Q: What does PBEsol give for KRhF6 (R-3, #148) (at p = 15 GPa)?
A: The cell volume per atom is 10.8 Å³/atom.

Task: estimate the LDA result for ZrCuPdAl (F-43m, #216).
Answer: enthalpy of formation -0.63 eV/atom

Task: estimate the PBEsol result for Fe3PdO (Pm-3m, #221).
Answer: bulk modulus B 205 GPa

Q: What does BLYP give for aluminum vanadate (F-43m, #216)?
A: The cell volume per atom is 21.9 Å³/atom.

Task: estimate the HSE06 result for Ta2GeC (R3m, #160).
Answer: electronic DOS in a window of about ±0.2 eV centered on the Fermi energy 0.214 states/eV per atom and average band velocity magnitude at E_F 7.352 10⁵ m/s

Task: estimate the r2SCAN result for Ba2Al7Ge (P-4m2).
Answer: cell volume per atom 23.6 Å³/atom

Q: What does rigid-ion Morse (force field) give for tetragonal strontium stannate?
A: The highest Γ-point phonon frequency of the simulation cell is 860.3 cm-1.

Task: estimate the revPBE0 result for InGa5Sb6 (P3m1, #156).
Answer: calculated smallest direct gap 1.028 eV

Task: estimate the BEEF-vdW result for Tl2Pb2S3 (C2/m) (-1% biaxial strain in the (001) plane).
Answer: E_strain 1.193 meV/atom and mean in-plane normal stress in the tension-positive convention -0.580 GPa

Q: What does r2SCAN give for YScIn2N4 (R3m, #160)?
A: The cell volume per atom is 12.9 Å³/atom.

Task: estimate the LDA result for NiAu3 (I4/mmm, #139).
Answer: electronic DOS in a window of about ±0.2 eV centered on the Fermi energy 0.522 states/eV per atom and average band velocity magnitude at E_F 6.026 10⁵ m/s

Task: estimate the r2SCAN result for FeAl (Imma) (+3% biaxial strain in the (001) plane).
Answer: lowest optical phonon frequency at Γ (imaginary shown as negative) 100.3 cm-1

Q: What does RS-DDH+SOC give for CsTaOI3Br (P1, #1)?
A: The calculated smallest direct gap is 2.119 eV.

Q: What does HSE06 give for Co2TaSi3 (P-4m2, #115)?
A: The calculated bandgap is 0.00 eV.

Task: estimate the PBEsol result for CeSnO4 (P4/nmm, #129) ((2+2) SL).
Answer: enthalpy of formation -2.44 eV/atom

Q: What does PBEsol give for Zn6Se5Te (P3m1)?
A: The lowest optical phonon frequency at Γ (imaginary shown as negative) is 29.34 cm-1, the orientation-averaged phonon thermal conductivity at 300 K is 10.62 W/m-K, the lattice contribution to the thermal conductivity normal to the c axis at 300 K is 11.63 W/m-K and the isotopically pure lattice thermal conductivity κ_pure at 300 K, averaged over x, y and z is 11.06 W/m-K.

Q: What does GLLB-SC give for titanium dioxide (C2/m, #12) (lattice fixed to that of HfO2)?
A: The calculated smallest direct gap is 4.144 eV.
Experiment gives unstrained TiO2 (anatase, I41/amd) a smallest direct gap of 3.98 eV (experiment quoted from earlier work).

Task: estimate the PBEsol result for AgCu2AsS4 (Pmn21, #31).
Answer: elastic Debye temperature θ_D 300.0 K

Q: What does HSE06 give for spinel MgV2O4 (Fd-3m, #227) (uniaxial strain ε = +1.6% along [001]) (remark: not the ground state)?
A: The maximum local spin moment is 1.864 Bohr magnetons.
As measured, MgV2O4 (Fd-3m) has an ordered moment of 0.47 μB (for V, the component along c, at a low temperature, by neutron diffraction, on a single crystal).

Task: estimate the r2SCAN result for Ta2AlCo5 (C222, #21).
Answer: mass density 11.24 g/cm³, mean nearest-neighbour distance 2.524 angstrom, unit cell dimension a 5.152 angstrom, length of lattice vector b 7.530 angstrom, cell length c 5.204 angstrom and mean bond length at the Al site for 12-fold coordination 2.626 angstrom

Q: What does WC give for ScLaAgCu (F-43m, #216)?
A: The electronic DOS in a window of about ±0.2 eV centered on the Fermi energy is 0.974 states/eV per atom.

Q: What does r2SCAN+rVV10 give for CdZnO2 (I-42d, #122)?
A: The calculated smallest direct gap is 0.292 eV.

Task: estimate the MS-B86bl result for Sc2InAl (P4/mmm, #123).
Answer: electronic DOS in a window of about ±0.4 eV centered on the Fermi energy 0.784 states/eV per atom

Task: estimate the LDA result for Ba2PbS3 (P-3m1, #164).
Answer: calculated bandgap 1.84 eV